CaIn2O4 [Fd-3m] ((001)-plane biaxial strain: -2.4%) was studied in HSE06, where its computed E_g (direct) equals 3.573 eV, its E_strained − E_unstrained equals 6.580 meV atom⁻¹ and its avg. in-plane stress (+ = tension) equals -3.157 GPa. As measured, unstrained CaIn2O4 (orthorhombic, Pnma) has a band gap of 3.88 eV (powder, diffuse reflectance).
Within SevenNet-l3i5 (machine-learned potential), LaYAl2 [Amm2] is found to have a ΔH_f of -0.39 eV atom⁻¹.
Within HSE06, TaTiSi4 [F222] is found to have a density of electronic states g(E) within roughly 0.4 eV on either side of the Fermi level of 0.217 states/eV per atom, a max. Γ phonon freq. (computed cell) of 428.7 cm⁻¹ and a TiSi2–TaSi2 mixing energy (Fddd endmembers as reference) of -18.73 meV atom⁻¹.
Within Stillinger-Weber (force field), Zn6HgSe3Te4 [R3m] is found to have a lowest zone-centre optic mode frequency (negative when imaginary) of 23.81 cm⁻¹.
Within HSE06, NaTl3Br4 [Cmmm] (+2% [010] uniaxial strain) is found to have a computed energy band gap of 2.80 eV.
Within PET-OMat-S (machine-learned potential), Mn2OsSn [F-43m] is found to have a polycrystalline shear modulus in the Voigt-Reuss-Hill approximation of 36.05 GPa, an E_Hill of 89.90 GPa, a C11 of 67.55 GPa, a C12 of 55.05 GPa, a C44 of 92.35 GPa and a ν_H of 0.247.
Within LDA, KRhSe2 [P-3m1] (remark: doubtful: it includes the strain energy of another functional's geometry) is found to have a ΔH_f of -0.75 eV atom⁻¹.
Within PET-MAD-S 1.6 (machine-learned potential), Mo2IrAl9 [P312] (remark: without LO-TO splitting) is found to have a highest-frequency Γ mode without LO–TO splitting of 375 cm⁻¹.
Within MACE-MPA-0 (machine-learned potential), Zr2PdPtCu2In2 [P-4m2] is found to have an atomic volume of 17.7 Å³/atom.
Y2RuCo3 [R-3m] (on the lattice of Sc2RuCo3) was studied in GGA-PBEsol, where its density of electronic states g(E) within roughly 0.2 eV on either side of the Fermi level equals 1.103 states/eV per atom, its spin polarisation near the Fermi level equals -12.50 % and its maximum local spin moment equals 0.258 Bohr magnetons.
K2PbSe2O8 [R-3m] (-1.6% biaxial strain in the (11-20) plane) was studied in PBEsol+D3, where its atomic volume equals 14.8 Å³/atom.
LiLa2FeO6 [R-3] was studied in PBEsol+U (remark: not the ground state), where its maximum local spin moment equals 2.819 Bohr magnetons.
Within N12, ZrAu [P4/mmm] (same cell size and shape as TiAu) is found to have a computed energy band gap of 0.00 eV.
Within r²SCAN, Ba2MgIn3 [Cm] (pressurized to 2 GPa) is found to have a lattice parameter a of 12.04 Å, a cell length b of 5.155 Å, a cell length c of 8.504 Å, a volumetric mass density of 5.700 g cm⁻³, an average distance from each atom to its closest neighbor of 3.157 Å and a smallest first-neighbour distance of barium of 3.518 Å.
Co2Si [Fm-3m] ((001)-plane biaxial strain: +2%) was studied in HSE06, where its density of electronic states g(E) within roughly 0.2 eV on either side of the Fermi level equals 0.514 states/eV per atom, its spin polarisation near the Fermi level equals -67.70 %, its maximum local spin moment equals 0.781 Bohr magnetons, its E_strained − E_unstrained equals 8.512 meV atom⁻¹ and its avg. in-plane stress (+ = tension) equals 5.663 GPa.
Within WC, TiRu2 [Fd-3m] is found to have a lowest zone-centre optic mode frequency (negative when imaginary) of -68.16 cm⁻¹.
Within vdW-DF-cx, GaAl3BAs5 [R3m] (same cell size and shape as InAl3BAs5) is found to have a computed E_g (direct) of 0.180 eV.
Tl2ZrCl4Br2 [C2/m] was studied in r²SCAN, where its lattice parameter a equals 12.80 Å, its cell length b equals 7.132 Å, its volumetric mass density equals 4.863 g cm⁻³, its average distance from each atom to its closest neighbor equals 2.703 Å, its conventional unit-cell parameter β equals 124.7 deg and its mean Br NN distance equals 2.646 Å.
Within r²SCAN, Ni2CuGa [P4/mmm] (remark: doubtful) is found to have a Fermi-surface average of v_F of 3.854 10⁵ m/s.
Within GGA-PBEsol, La4Sc2O9 [P-3m1] is found to have a ΔH_f of -3.39 eV atom⁻¹.
PtSi [P4/nmm] was studied in PET-OMat-S (machine-learned potential), where its lowest zone-centre optic mode frequency (negative when imaginary) equals 91.71 cm⁻¹.
AgCoPd2As2 [P-4m2] was studied in HSE06 (remark: doubtful), where its atomic volume equals 16.2 Å³/atom.
KLaTi2O6 [C2/m] (+2% [010] uniaxial strain, lateral dimensions fixed) was studied in GGA-PBEsol, where its lowest zone-centre optic mode frequency (negative when imaginary) equals 32.72 cm⁻¹, its one-third of the trace of the high-frequency dielectric tensor equals 3.735 and its direction-averaged n(0) equals 1.933.
Within r²SCAN, Sn4CO [P2/m] is found to have an incompressibility of 36 GPa.
ScSbSeTe2 [C2/m] was studied in rVV10, where its orientationally averaged effective hole mass (harmonic average) equals 0.322 m_0.
InGaAlBAs2N2 [P1] was studied in GGA-PBEsol, where its mean N NN distance equals 1.450 Å.
ScNbSn [P4/nmm] (same cell size and shape as ScNbGe) was studied in r2SCAN+D3(BJ), where its computed energy band gap equals 0.00 eV.
Within r2SCAN+rVV10, Ni3Sn [P6_3/mmc] ((10-10)-plane biaxial strain: +0.8%) is found to have a density of electronic states g(E) within roughly 0.2 eV on either side of the Fermi level of 0.576 states/eV per atom, an E_strained − E_unstrained of 1.652 meV atom⁻¹ and an avg. in-plane stress (+ = tension) of 2.670 GPa.
PdRhCo3 [Cmmm] was studied in LDA, where its net magnetization equals 1.12 μ_B/atom.
ordered Cd0.5Hg0.5Te [P-4m2] (superlattice with 4/4 periodicity) was studied in r²SCAN, where its atomic volume equals 35.4 Å³/atom.
CuAlCOCl4 [P-1] was studied in r2SCAN+D3(BJ), where its computed energy band gap equals 4.06 eV.
Sc2NbZn [P4/mmm] (-3.6% biaxial strain parallel to (100), zero out-of-plane strain) was studied in r²SCAN, where its density of electronic states g(E) within roughly 0.2 eV on either side of the Fermi level equals 0.784 states/eV per atom, its Fermi-surface average of v_F equals 3.398 10⁵ m/s, its E_strained − E_unstrained equals 37.33 meV atom⁻¹ and its avg. in-plane stress (+ = tension) equals -9.085 GPa.